Calculated properties

## NaInI4, freestanding sheet
r2SCAN results
IP: 6.55 eV

## Al2CS (space group P3m1), ε_biax = -2.4% in the (11-20) plane, all other strains zero
PBEsol+D3 results
energy relative to the unstrained structure: 14.44 meV per atom
avg. in-plane stress (+ = tension): -6.681 GPa

## Hf2ZrS3Se3 (space group P3m1), ε_biax = +1.5% in the (0001) plane
TASK results
calculated minimum vertical band gap: 1.843 eV

## CuScPCl (space group R3m)
LDA results
mean Fermi speed: 1.989 10⁵ m/s
largest atomic spin magnetic moment: 0.000 μB

## NiPb3P4 (space group I-42m), +2% biaxial strain in the (100) plane
LDA results
DOS within ~0.2 eV of EF: 0.202 states/eV per atom
energy relative to the unstrained structure: 4.612 meV per atom
avg. in-plane stress (+ = tension): 1.546 GPa

## ordered Cd0.5Zn0.5S0.5Se0.5 (space group P3m1), ε_biax = -0.75% in the (0001) plane
r2SCAN results
strain perpendicular to the (0001) plane: 0.535 %

## AgLiSb2F12 (space group R-3m)
PBEsol results
atomic volume: 17.3 A^3/atom

## Fe4Co3Ni (space group Cmmm)
PBEsol results
atomic volume: 11.1 A^3/atom

## CaF2 (space group Pnma), at 2.5 GPa
PET-OMat-S (machine-learned potential) results
enthalpy relative to the fluorite phase: 34.97 meV per atom

## ordered In0.75Ga0.25N (space group Cm), ε_biax = -1.2% in the (100) plane
GFN1-xTB (tight binding) results
atomic volume: 15.9 A^3/atom

## LiCaAlF6 (space group P-31c), ε_biax = +1.5% in the (0001) plane
GLLB-SC results
calculated minimum vertical band gap: 13.70 eV
experiment: unstrained LiCaAlF6 (P-31c): band gap = 12.65 eV (single crystal, synchrotron VUV reflection and luminescence excitation spectra)

## Sn4Ge3Si5 (space group Cm), at 8 GPa
PBEsol results
unit-cell edge length a: 9.729 Å
b-axis lattice constant: 4.041 Å
lattice parameter c: 15.38 Å
theoretical density: 4.823 g/cm3
average nearest-neighbour interatomic distance: 2.388 Å
smallest first-neighbour distance of silicon: 2.327 Å

## LiNi2Si3 (space group I41/amd)
PBE results
formation enthalpy: -0.22 eV atom⁻¹

## ordered ZnS0.25Te0.5Se0.25 (space group Pmm2)
Stillinger-Weber (force field) results
min. optical phonon freq. at Γ (imag. as negative): 70.42 1/cm

## Zr3Ti3In2C2 (space group P-4m2), +2.25% biaxial strain in the (001) plane
PBE results
unit-cell edge length a: 4.524 Å
lattice parameter c: 8.715 Å
theoretical density: 6.246 g/cm3
average nearest-neighbour interatomic distance: 2.388 Å
smallest first-neighbour distance of zirconium: 2.257 Å
longest Zr bond length in the first coordination shell: 2.262 Å

## TiTaAl2 (space group Pmmm)
SevenNet-l3i5 (machine-learned potential) results
min. optical phonon freq. at Γ (imag. as negative): 63.36 1/cm

## ordered Sn0.5Ge0.5O2 (space group P2_1/c), ε_biax = +0.5% in the (001) plane
PBE results
atomic volume: 11.2 A^3/atom

## HfO2 (space group Pca21), +1.6% uniaxial strain along [010]
PBEsol results
longest Hf bond length in the first coordination shell: 2.225 Å
mean lateral strain ε_lat: -0.443 %

## BaSrZrTiO6 (space group P4/nmm)
r2SCAN results
formation enthalpy: -3.50 eV atom⁻¹

## ordered YScAl0.5In0.5N3 (space group P2/m)
HSE06 results
calculated band-gap energy: 1.84 eV

## ordered In0.5Ga0.5N (space group P-4m2), under uniaxial strain of +3% in the [110] direction, other dimensions fixed
PBE+D4 results
energy relative to the unstrained structure: 7.246 meV per atom
uniaxial stress (tension positive): 5.947 GPa

## ordered W0.5Mo0.5Co3 (space group P-6m2), -1.5% uniaxial deformation along [11-20]
PBE results
mean lateral strain ε_lat: 0.392 %

## zinc-blende Si0.5Ge0.5
GFN1-xTB (tight binding) results
calculated minimum vertical band gap: 1.859 eV

## ordered Al0.5Ga1.5O3 (space group R3)
PBEsol results
formation enthalpy: -2.21 eV atom⁻¹

## In4Se3 (space group Pnnm), +1.2% biaxial strain in the (001) plane
PET-OMAD-S (machine-learned potential) results
atomic volume: 27.4 A^3/atom

## ordered Hf0.5Zr0.5GeO4 (space group Pmm2), at 7.5 GPa
PET-MAD-S 1.6 (machine-learned potential) results
atomic volume: 10.2 A^3/atom

## TiAl2 (space group Fm-3m)
PET-OMat-S (machine-learned potential) results
min. optical phonon freq. at Γ (imag. as negative): 238.8 1/cm

## MnFePdNi5 (space group P4/mmm), ε_biax = -2.25% in the (001) plane, all other strains zero
PBEsol results
average nearest-neighbour interatomic distance: 2.460 Å
smallest first-neighbour distance of manganese: 2.455 Å
longest Mn bond length in the first coordination shell: 2.473 Å

## AgPO2H2 (space group C2/m)
PBE+D3(BJ) results
electron effective mass m*: 0.73 m₀

## Tl2CsScF6 (space group I4/m), at 8 GPa
LAK results
electron effective mass m*: 0.47 m₀

## Pb3HfZr2Se9 (space group P3m1), at 4 GPa
r2SCAN results
calculated band-gap energy: 0.37 eV

## ice XI (H2O)
rev-vdW-DF2 results
total energy with respect to the I41/amd structure: -26.45 meV per atom